Computed values

As measured, ZnIn2Te4 (I-4) has a smallest direct gap of 1.87 eV (reflectivity). With DFT-HSE06, we obtain for defect chalcopyrite zinc indium telluride a calculated direct gap Eg^dir of 1.73 eV.
In the lab, BiI3 (R-3) shows a smallest direct gap of 1.96 eV (single crystal, spectroscopic ellipsometry). Calculations on bismuth triiodide (C2/m) with DFT-HSE06 yield a calculated direct gap Eg^dir of 2.36 eV.
With r2SCAN+D4, we obtain for HgTiO3 (C2/m) a calculated direct gap Eg^dir of 2.61 eV.
With DFT-HSE06, we obtain for Pr4O5Se (Pm) (remark: 4f levels left out) a calculated direct gap Eg^dir of 4.38 eV.
With DFT-HSE06, we obtain for Ca2GaGeN (P21/m) a calculated direct gap Eg^dir of 1.29 eV.
With r2SCAN+rVV10, we obtain for LiTlS (P4/nmm) a calculated direct gap Eg^dir of 1.64 eV.
Experimentally, Cu2ZnSiTe4 (tetragonal, I-42m) has a band gap of 1.47 eV. Calculations on kesterite Cu2ZnSiTe4 with DFT-HSE06 yield a calculated direct gap Eg^dir of 1.45 eV.
Calculations on LiCdSb (F-43m) with DFT-HSE06 yield a calculated direct gap Eg^dir of 0.61 eV, a crystal density of 5.49 g/cc and an E_hull (compound itself excluded from the hull) of 87 meV atom⁻¹.
With DFT-HSE06, we obtain for rubidium indium diselenide (I-42d) a calculated direct gap Eg^dir of 2.17 eV.
Calculations on BaLa2Se4 (I-42d) with DFT-HSE06 yield a calculated direct gap Eg^dir of 2.60 eV.
Calculations on HfZrN2S (P3m1) with DFT-HSE06 yield a calculated direct gap Eg^dir of 2.78 eV.
With r2SCAN+rVV10, we obtain for PbGaI5 (P4/n) a calculated direct gap Eg^dir of 2.13 eV.